Calculated properties

Compound & Symmetry & Case & Functional & Remark & Valence band maximum below the vacuum level [eV] & experimental value \\
\hline
rhombohedral molybdenum disulphide & - & 2D sheet, 3 layers & r2SCAN+rVV10 & doubtful & 5.52 & MoS2 (2H monolayer, P63/mmc): ionisation energy = 6.02 eV (monolayer, UPS) \\
Pb$_{2}$SSe(11-20) surface & #166 & 4.3 Å film & optB88-vdW & - & 4.92 & - \\
InGaBAs3 & P3m1 & (11-20) surface, 5.8 Å film & PBEsol & - & 4.67 & - \\
magnesium metasilicate(100) surface & #12 & 5.2 Å film & HSE06@PBE & - & 7.75 & - \\
BAlSb2 & R3m & (11-20) surface, 4.0 Å film & PBE & - & 5.15 & - \\
Mg$_{3}$SSe$_{2}$(100) surface & #119 & 4.1 Å film & HSE06@PBE & - & 6.79 & - \\
osmium diselenide(001) surface & #205 & 5.9 Å film & PBE & - & 4.72 & - \\
In$_{2}$TeSe & #186 & 2D sheet, 1 layer & r2SCAN+D3(BJ) & doubtful & 5.62 & - \\
MgZnTe$_{2}$(11-20) surface & #160 & 11.0 Å film & HSE06@PBE & - & 5.92 & - \\
zircon-type scandium orthophosphate(110) surface & - & 7.1 Å film & PBE & - & 7.79 & - \\
HZO & - & film with its surfaces parallel to the (001) planes, about 7 Å thick ({100} on the underlying tetragonal axes) & PBE & - & 5.78 & - \\
InAl$_{2}$P$_{3}$(010) surface & #44 & 11.9 Å film & r2SCAN & - & 5.79 & - \\
α-GeTe & R3m & (11-20) surface, 6.3 Å film & PBEsol & - & 5.01 & - \\
rhombohedral bismuth(III) selenide & #166 & 2D sheet, 3 layers & RPBE & - & 5.38 & - \\
w-boron nitride(10-10) surface & - & 15.5 Å film & HSE06@PBE & - & 7.29 & - \\
copper indium telluride(11-20) surface & #156 & 4.4 Å film & HSE06 & - & 5.50 & - \\